Simulation summary

We ran GGA-PBEsol on In2Ga2NSb3 (R3m) and found that its density of states N(E) averaged over approximately E$_F$ ± 0.2 eV is 0.273 states/eV per atom.
When ordered Sr$_{0.5}$Ba$_{0.5}$TiO$_3$ (P4/mmm, no. 123) (+1% biaxial strain in the (001) plane) is calculated with PET-OMat-S (machine-learned potential), the ΔE vs. the undeformed cell is 2.490 meV/atom and the mean biaxial stress (tension positive) is 3.072 GPa.
When W2GeSi3 (Amm2) (+0.8% biaxial strain in the (001) plane) is calculated with PET-OMat-S (machine-learned potential), the ΔE vs. the undeformed cell is 2.327 meV/atom and the mean biaxial stress (tension positive) is 3.288 GPa.
When Mg$_2$Pb$_3$S$_4$Se (Imm2, no. 44) is calculated with BLYP+D3(BJ), the atomic volume is 24 Å³/atom.
When NbSeS (P$\bar{3}$m1, no. 164) is calculated with revTPSS (remark: doubtful: it includes the strain energy of another functional's geometry), the formation energy is -0.9 eV per atom.
When Bi$_2$RuVO$_6$ (P4/mmm, no. 123) is calculated with optB88-vdW, the total magnetic moment per atom is 0.1 μB/atom.
We ran HSE06 on Ce3HfO8 (P4/mmm) and found that its computed lowest direct bandgap is 3.565 eV.
We ran GGA-PBE on TiNbN2 (P4/mmm) (+1.6% uniaxial strain along [001], other dimensions held) and found that its computed band gap is 0.0 eV.
When Sr$_2$CP$_2$Cl$_2$ (C2/m, no. 12) is calculated with PET-OMat-S+D3(BJ) (machine-learned potential), the VRH shear modulus G is 7.68 GPa, the VRH Young's modulus is 21.39 GPa, the Poisson's ratio ν$_H$ in the Hill approximation is 0.393, the polycrystalline P-wave velocity is 3.898 km s⁻¹, the transverse acoustic velocity v$_T$ in polycrystalline form is 1.637 km s⁻¹ and the θ$_D$ from elastic constants is 184.8 K.
When ordered Ba$_{0.75}$Ca$_{0.25}$MnO$_3$ (P$\bar{3}$m1, no. 164) is calculated with GGA-PBE (remark: not the ground state), the electron band mass is 0.68 m_0.
We ran GGA-PBE on Sr2RuSnO6 (P4/mcc) and found that its formation energy is -2.0 eV per atom.
Experimentally, FeSi (P213) has a smallest direct gap of 0.07 eV (cubic FeSi (B20), single crystal, 7 K, spectroscopic ellipsometry). When ε-iron monosilicide is calculated with WC, the computed lowest direct bandgap is 0.163 eV.
We ran PBE+D3(BJ) on BiIr2NbS8 (#31) (+1% (001) biaxial strain) and found that its ΔE vs. the undeformed cell is 2.353 meV/atom and its mean biaxial stress (tension positive) is 1.859 GPa.
We ran GGA-PBE on CoNi$_2$RhAl$_4$ (Fmm2, no. 42) and found that its total magnetic moment per atom is 0.1 μB/atom.
When TaMo$_3$S$_7$Te (Cm, no. 8) is calculated with vdW-DF-cx, the atomic volume is 19 Å³/atom.
We ran rev-vdW-DF2 on ordered GeS$_{0.25}$Se$_{0.5}$Te$_{0.25}$ (Pm, no. 6) (+2% biaxial strain in the (001) plane) and found that its largest S–ligand distance in the first coordination shell is 2.543 Å and its lattice strain Δd/d$_0$ of the (001) planes is -0.884 %.
We ran PET-OMat-S (machine-learned potential) on NbSiC$_2$ (P$\bar{4}$m2, no. 115) and found that its atomic volume is 12 Å³/atom.
We ran HSE06 on YSc$_4$AlN$_6$ (Pm, no. 6) (+2.4% shear strain between [001] and [010]) and found that its computed band gap is 1.2 eV.
We ran r²SCAN+SOC on YGa3 (Pm-3m) (at 10 GPa) and found that its density of states N(E) averaged over approximately E$_F$ ± 0.2 eV is 0.356 states/eV per atom and its mean carrier speed at the Fermi energy is 8.310 10⁵ m/s.
When Pb$_2$SnSe$_3$ (P$\bar{3}$m1, no. 164) (on the lattice of Pb2SnS3) is calculated with SevenNet-0 (machine-learned potential), the VRH shear modulus G is 21.22 GPa, the VRH Young's modulus is 57.90 GPa, the c$_{11}$ is 100.3 GPa, the c$_{12}$ is 46.24 GPa, the c$_{13}$ is 66.23 GPa and the c$_{33}$ is 82.25 GPa.
We ran GW (G₀W₀@PBEsol) on cubic double perovskite Ba$_2$CaMoO$_6$ and found that its computed lowest direct bandgap is 3.700 eV.
As measured, unstrained HfNCl (β, R-3m) has a band gap of 3.5 eV (indirect, approximate). We ran r²SCANh on beta-hafnium nitride chloride (+1.5% biaxial strain in the (0001) plane, other dimensions held) and found that its computed band gap is 3.2 eV.
When YTlBr$_4$ (Cmmm, no. 65) is calculated with MS2, the electron band mass is 0.86 m_0.
In experiments on HfZn2 (Fd-3m), the volume is 16.34 Å³/atom (diffraction). We ran GGA-PBE on C15 HfZn$_2$ (Fd$\bar{3}$m, no. 227) and found that its atomic volume is 16 Å³/atom.